ScAgSe2 (P212121), (001) surface, 13.1 Å film by PBEsol → calculated direct band gap 0.791 eV
rhombohedral KZn4P3 (R-3m), (11-20) facet, film 4.0 angstroms in thickness by HSE06 → calculated direct band gap 2.377 eV
CsCdInP2 (C2/m), (100) surface, 13.7 Å film by r²SCAN → calculated direct band gap 1.087 eV
In3PAs2 (Imm2) by HSE06 → calculated direct band gap 0.685 eV; vs measured: In3PAs2 (alloy, F-43m): band gap = 0.7 eV (0 K, transmission edge and photoluminescence)
SiSn (I213), (001) surface, 7.1 Å film, hydrogen-capped by HSE06 → calculated direct band gap 0.898 eV
Ca2AuO2Br (R-3m), (11-20) surface, 3.8 Å film by WC → calculated direct band gap 2.841 eV
MgZnO$_2$(100) surface (Pmmn), t$_{film}$ = 9.0 Å by r²SCAN → calculated direct band gap 1.358 eV; vs measured: MgZnO2 (alloy, P63mc): band gap = 4.5 eV (film)
CsAlSe$_2$(001) surface (C2/c), t$_{film}$ = 16.6 Å by HSEsol → calculated direct band gap 3.446 eV